compound  symmetry  system  theory  remark  mean atomic volume [A^3/atom]  experiment
Bi<sub>2</sub>InAg  P-6m2  -  DFT-LDA  -  27  -
Ga<sub>2</sub>CdO<sub>4</sub> spinel  -  -  SevenNet-0+D3(BJ) (machine-learned potential)  -  12  -
SiC  Amm2  +1% (001) biaxial strain  Tersoff (force field)  -  11  unstrained SiC (51-layer polytype, R3m): volume = 10.34 Å³/atom (diffraction)
TaGe  P6<sub>3</sub>/mmc  -  PET-MAD-S 1.6 (machine-learned potential)  -  22  -
β-quartz SiO<sub>2</sub>  -  under uniaxial strain of -2% in the [11-20] direction  non-SCC DFTB (tight binding)  -  13  unstrained SiO2 (P6222): volume = 13.23 Å³/atom (diffraction)
HgSnSeTe  Pmm2  under uniaxial strain of +1.5% in the [010] direction  rSCAN  -  29  -
FeCo6Ni5  P3m1  -  PET-OMat-S (machine-learned potential)  -  11  -
Cu<sub>4</sub>SrCTe  R3m  -  DFT (PBE)  -  17  -
ZnZrO3  R3c  -  DFT (PBE)  -  12  -
galena (PbS)  Fm-3m  under uniaxial strain of +0.75% in the [001] direction  DFT-LDA  -  25  unstrained PbS (Fm-3m): volume = 26.06 Å³/atom (250 K, diffraction)
Nb2TiVO8  Cm  +1.5% uniaxial strain along [010]  MACE-MPA-0 (machine-learned potential)  -  14  -
monoclinic TiO  -  -  GFN1-xTB (tight binding)  doubtful: it relaxed to a cell whose proportions differ from the given one's by over 8%  11  volume = 10.80 Å³/atom (diffraction)